Calculated properties

Within PBEsol, Pt7In (Fm-3m) is found to have a lowest optical phonon frequency at Γ (imaginary shown as negative) of 80.48 1/cm.
Co5Fe (Cmmm) was studied in r²SCAN+rVV10, where its atomic volume equals 10.9 Å³/atom.
Within LAK, Ga3B5N7P (P3m1) is found to have an electron effective mass of 0.90 m0.
Within LDA, TiNi2Zn (P4/mmm) is found to have an atomic volume of 11.9 Å³/atom.
Within PET-OMat-S (machine-learned potential), NaCoRhF6 (P312) is found to have an atomic volume of 13.8 Å³/atom.
Within PBEsol, Fe4Co2PdNi (P4mm) (-2% uniaxial strain along [110]) is found to have a net magnetization of 1.90 μB/atom.
KZnN3O6 (R3) was studied in PBEsol, where its theoretical bandgap equals 2.10 eV.
Within r²SCAN, Pd7Cd (Fm-3m) is found to have an atomic volume of 15.4 Å³/atom.
NaSrRhF6 (P312) (+0.8% biaxial strain in the (0001) plane) was studied in HSE06, where its strain perpendicular to the (0001) plane equals -1.101 %.
Within mBJ, BaAl4O7 (C2/c) (+3.6% uniaxial strain along [001], other dimensions held) is found to have a theoretical Eg^dir of 6.045 eV.
Within r²SCAN, MoTaNb2W4 (C2/m) is found to have an enthalpy of formation of -0.08 eV atom⁻¹.
Within PBEsol+DMFT, D019 Fe3Ga is found to have a largest lasting magnetic moment of any d shell in the paramagnetic regime of 1.477 Bohr magnetons, a maximum short-time (τ = 0) d-shell moment of 2.189 Bohr magnetons and a quasiparticle mass enhancement of 3.773.
Within PET-OMat-S (machine-learned potential), Ta4Re3 (I4/mmm) is found to have a Voigt–Reuss–Hill shear modulus of 132.7 GPa, a polycrystalline Young's modulus (Hill) of 340.6 GPa, a c11 of 456.9 GPa, a c12 of 168.3 GPa, a c13 of 170.9 GPa and a c33 of 429.7 GPa.
Within HSE12s, LiAgAl2Sn2Se8 (Imm2) (+1% uniaxial strain along [001]) is found to have an onset energy of strong light absorption (abs. coeff. 10/μm) of 2.812 eV, a spectral reflectance at 589 nm of 24.18 %, an optical constant n at 589 nm of 2.877, an extinction coefficient at 589 nm of 0.384, an optical constant n at 193 nm of 2.277 and an extinction coefficient at 193 nm of 2.391.
CClN (Imm2) was studied in HSE06+D3, where its electron effective mass equals 0.79 m0.
Within PET-MAD-S 1.6 (machine-learned potential), Ta3VC2P2 (P-3m1) is found to have an enthalpy of formation of -0.85 eV atom⁻¹.
K2NaSnOF5 (I4mm) was studied in r²SCAN, where its atomic volume equals 15.4 Å³/atom.
Within LDA+SOC, Sr2Pd3AgBi4 (P-4m2) is found to have a density of states within about 0.2 eV of the Fermi energy of 0.420 states/eV per atom.
Within r²SCAN, Pb2Cd2SeTe3 (Pmm2) is found to have an atomic volume of 30.2 Å³/atom.
AsOF (Cc) (+2% biaxial strain in the (100) plane) was studied in PBEsol+D3(BJ), where its theoretical bandgap equals 4.16 eV.
Within PBEsol+DMFT, CrFe5Al2 (I4/mmm) (+2.4% uniaxial strain along [001], other dimensions held) is found to have a theoretical bandgap of 0.00 eV.
Ti3V2N4 (C2/m) was studied in r²SCAN, where its minimum first-shell distance around V equals 1.967 Å and its longest V bond length in the first coordination shell equals 2.093 Å.
Within rev-vdW-DF2, Sn4CGe3 (P3m1) (remark: doubtful) is found to have a density of states within about 0.2 eV of the Fermi energy of 0.264 states/eV per atom.
Sr2RuFeO6 (C2/m) (-1% uniaxial strain along [100]) was studied in BEEF-vdW, where its density of states within about 0.2 eV of the Fermi energy equals 0.535 states/eV per atom and its spin polarization ratio near the Fermi energy equals 56.23 %.
Within evGW0@r²SCAN, Hf2TeSe6 (P-31m) is found to have a theoretical Eg^dir of 2.315 eV.
Ir4CoAl5 (P4/mmm) (+2.4% biaxial strain in the (001) plane) was studied in r²SCAN, where its lattice parameter a equals 3.041 Å, its unit cell dimension c equals 14.54 Å, its theoretical density equals 11.89 g cm⁻³, its mean nearest-neighbor separation equals 2.580 Å, its minimum first-shell distance around Ir equals 2.601 Å and its longest Ir bond length in the first coordination shell equals 3.041 Å.
Within AM05, UNiP2 (P4/nmm) is found to have a density of states within about 0.2 eV of the Fermi energy of 1.334 states/eV per atom, a spin polarization ratio near the Fermi energy of 64.25 % and a largest atomic spin magnetic moment of 1.071 Bohr magnetons.
COS (carbonyl sulfide) (R3m) was studied in r²SCAN+rVV10, where its electron effective mass equals 1.54 m0.
Within PBEsol, CdLi2SiTe4 (I-42m) is found to have a K0 of 30 GPa.
Fe2Pt3Pd7 (C2/m) (+3.6% shear strain between [010] and [100]) was studied in mTASK, where its theoretical bandgap equals 0.00 eV.
A15 Cr3Rh was studied in HSE06, where its atomic volume equals 11.9 Å³/atom.
Measurements on NiFe (P4/mmm) find a volume of 11.49 Å³/atom (diffraction). NiFe (Pm-3m) was studied in CHGNet 0.3.0 (machine-learned potential), where its atomic volume equals 11.5 Å³/atom.